Simulation summary

Ni2MnNa3O6 (C2/m, #12)
functional: r²SCAN
net magnetic moment μ: 0.0 μB per atom

MnVAsP (P3m1)
functional: optB86b-vdW
net magnetic moment μ: 0.4 μB per atom

L10 FeNi, uniaxial strain ∥ [001]: +1%
functional: DFT-LDA
net magnetic moment μ: 1.4 μB per atom
observed: unstrained Fe0.5Ni0.5 (alloy, Fm-3m): saturation moment per atom = 1.69 μB (experimental value quoted from Swartzendruber et al.)

Ba2FeNbO6 (P4/mmm), +3% biaxial strain in the (001) plane
functional: GGA-PBE
remark: not the ground state
net magnetic moment μ: 0.5 μB per atom

RuTiBa2O6 (Fm-3m, #225)
functional: optB86b-vdW
net magnetic moment μ: 0.2 μB per atom

hexagonal close-packed Ni
functional: DFT-LDA
net magnetic moment μ: 0.6 μB per atom
observed: Ni (fcc, Fm-3m): saturation moment per atom = 0.6 μB

SbFeO3 (R3m, #160), uniaxial strain ∥ [1-100]: +3%
functional: DFT-LDA
net magnetic moment μ: 0.5 μB per atom

NiPt2CoFe4 (R3m, #160)
functional: DFT-LDA
net magnetic moment μ: 1.7 μB per atom

Ni3Pt3CoMn (P-4m2, #115)
functional: DFT-LDA
net magnetic moment μ: 1.0 μB per atom

MnAl2O4 spinel (Fd-3m)
functional: GGA-PBE
net magnetic moment μ: 0.0 μB per atom

Ni6PtFe (P4/mmm, #123), [100], [001] shear strain component = +1.12%
functional: r²SCAN
net magnetic moment μ: 1.0 μB per atom

Fe4NiMgO8 (R3m, #160), -2.4% equibiaxial strain in (0001), other strain components zero
functional: r²SCAN
remark: not the ground state
net magnetic moment μ: 1.6 μB per atom
observed: Fe4NiMgO8 (alloy, Fd-3m): saturation moment per atom = 0.2132 μB (nanostructure, 5 K, SQUID saturation magnetization)

V2MgF10 (C2/m, #12)
functional: PBE+U
net magnetic moment μ: 0.0 μB per atom

face-centered cubic Co, AFM, alternating (111) planes
functional: GGA-PBE
net magnetic moment μ: 0.0 μB per atom
observed: Co (Fm-3m): net moment = 1.75 μB/atom (extrapolated to 0 K, by extrapolation from cubic alloys)

Al2YTiO6 (R32, #155)
functional: GGA-PBE
net magnetic moment μ: 0.1 μB per atom

Ni3Co3Fe2 (P-4m2, #115), under biaxial strain of +1% in the (001) plane
functional: GGA-PBEsol
net magnetic moment μ: 1.5 μB per atom

brucite-type H2NiO2, under an applied pressure of 2 GPa
functional: B3LYP
net magnetic moment μ: 0.4 μB per atom

Mn9InGa2 (P-62m)
functional: SCAN
remark: doubtful
net magnetic moment μ: 1.0 μB per atom

VTc2MnO8 (Cmcm, #63)
functional: PBE+U
net magnetic moment μ: 0.5 μB per atom

NbRuSr2O6 (I4/m, #87)
functional: GGA-PBEsol
net magnetic moment μ: 0.1 μB per atom

CuTi (Pm-3m), on the lattice of CuZr
functional: WC
net magnetic moment μ: 0.4 μB per atom

LiPt2CuO6 (R32)
functional: GGA-PBE
remark: doubtful
net magnetic moment μ: 0.1 μB per atom

Cu2MnGaSe4 (I-4), +1.6% biaxial strain in the (001) plane
functional: PW91
net magnetic moment μ: 0.5 μB per atom

CoAl (Pm-3m, #221), keeping the SiCo lattice
functional: GGA-PBEsol
net magnetic moment μ: 0.0 μB per atom